Simulation summary

Q: What does r2SCAN give for Mg3Cd3Se2Te4 (P3m1)?
A: The energy of formation is -0.91 eV/atom.

Q: What does PET-OMat-S (machine-learned potential) give for monoclinic silver iron iodide AgFeI$_4$ (C2)?
A: The energy of formation is -0.37 eV/atom.

Q: What does PET-OMAD-S (machine-learned potential) give for orthorhombic As1 Mo1 P1 Ta1 (Imm2)?
A: The energy of formation is -0.67 eV/atom.

Task: estimate the optB86b-vdW result for orthorhombic Ge3 Pb4 Si1 (Pmm2) (remark: doubtful: it includes the strain energy of another functional's geometry).
Answer: energy of formation 0.27 eV/atom

Q: What does PET-MAD-S 1.6+D3(BJ) (machine-learned potential) give for BaCaHgP2 (#1) (P1 atomic arrangement with 50% mixed pairs)?
A: The energy of formation is -0.96 eV/atom.

Q: What does r2SCAN+rVV10 give for triclinic Ti$_4$CoNi$_3$ intermetallic (P$\bar{1}$) (ordered P$\bar{1}$ structure with 50% unlike-atom pairs)?
A: The energy of formation is -0.37 eV/atom.

Task: estimate the HSE06 result for MAX-phase Mo$_2$GaC (remark: doubtful: it includes the strain energy of another functional's geometry).
Answer: energy of formation -0.14 eV/atom

Task: estimate the optB88-vdW result for tetragonal iridium nickel silicide IrNiSi (P4/nmm) (remark: doubtful: it includes the strain energy of another functional's geometry).
Answer: energy of formation -0.43 eV/atom

Task: estimate the RPA@r2SCAN result for V4WRu (P4/mmm).
Answer: energy of formation -0.22 eV/atom

Task: estimate the PET-OMat-S (machine-learned potential) result for Ta3Sn (Pm-3n).
Answer: energy of formation -0.04 eV/atom

Q: What does BEEF-vdW give for VMoPd10 (C2/m)?
A: The energy of formation is -0.12 eV/atom.

Task: estimate the PBEsol result for rhombohedral Pb3 Se3 Sn2 Te2 (R$\bar{3}$m).
Answer: energy of formation -0.42 eV/atom

Q: What does PET-OMat-S (machine-learned potential) give for NaCu2InTiSe4 (P-42m)?
A: The energy of formation is -0.66 eV/atom.

Q: What does LDA give for trigonal Ge1 In4 S1 Te6 (P$\bar{3}$m1) (remark: doubtful: it includes the strain energy of another functional's geometry)?
A: The energy of formation is -0.22 eV/atom.

Q: What does PET-OMAD-S (machine-learned potential) give for InB5N3P3 (Cm)?
A: The energy of formation is -0.37 eV/atom.

Task: estimate the HSE06 result for CsCaI3 (Cmcm).
Answer: energy of formation -1.84 eV/atom

Q: What does rev-vdW-DF2 give for monoclinic thallium zinc iodide TlZnI$_3$ (C2/m)?
A: The energy of formation is -0.85 eV/atom.

Q: What does r2SCAN give for monoclinic gold tin phosphide AuSn$_4$P$_2$ (C2/m)?
A: The energy of formation is 0.00 eV/atom.

Q: What does RPA@r2SCAN give for monoclinic NiAgIr$_3$ intermetallic (Cm) (remark: doubtful: it includes the strain energy of another functional's geometry)?
A: The energy of formation is 0.22 eV/atom.

Q: What does vdW-DF2 give for tetragonal zirconium platinum ruthenium silicide Zr$_2$PtRu$_3$Si$_4$ (P$\bar{4}$m2)?
A: The energy of formation is -0.50 eV/atom.

Q: What does SevenNet-0 (machine-learned potential) give for trigonal Ge1 Si10 Sn1 (P3m1)?
A: The energy of formation is 0.05 eV/atom.

Q: What does r2SCAN+D3(BJ) give for trigonal Nb1 S2 Se4 Ti2 (P3m1)?
A: The energy of formation is -1.18 eV/atom.

Task: estimate the PBEsol result for SrP (P63/mmc) (started as NiAs type).
Answer: energy of formation -0.60 eV/atom

Task: estimate the r2SCAN result for tetragonal zirconium silicide Zr$_2$Si (P4/nmm).
Answer: energy of formation -0.71 eV/atom
When Zr2Si (tetragonal, I4/mcm) is measured, the formation enthalpy is -208.5 kJ/mol.

Q: What does BLYP give for hexagonal hafnium platinum silicide HfPtSi (P$\bar{6}$2m)?
A: The energy of formation is -0.88 eV/atom.

Q: What does PET-OMat-S (machine-learned potential) give for TaWRh4Ni2 (C2)?
A: The energy of formation is -0.37 eV/atom.

Task: estimate the MACE-MPA-0 (machine-learned potential) result for Ca2In (Cmcm) (remark: doubtful: it relaxed to a cell whose proportions differ from the given one's by over 8%).
Answer: energy of formation -0.31 eV/atom

Q: What does MACE-MPA-0 (machine-learned potential) give for tetragonal O1 Sb1 Se1 (I4/mmm)?
A: The energy of formation is -0.77 eV/atom.

Task: estimate the r2SCAN result for Rb2NbI6 (Fm-3m).
Answer: energy of formation -1.24 eV/atom

Task: estimate the SCAN result for orthorhombic vanadium chromium boride VCr$_2$B$_4$ (Immm) (remark: doubtful: it includes the strain energy of another functional's geometry).
Answer: energy of formation -0.59 eV/atom

Task: estimate the rVV10 result for tetragonal Cl1 Cr1 Mo1 S4 (P4/nmm).
Answer: energy of formation -0.55 eV/atom

Task: estimate the PBEsol result for cubic uranium antimonide USb$_2$ (Pa$\bar{3}$).
Answer: energy of formation 0.39 eV/atom
In the lab, USb2 (P4/nmm) shows a formation enthalpy of -176 kJ/mol (at 298 K, from a table of recommended values).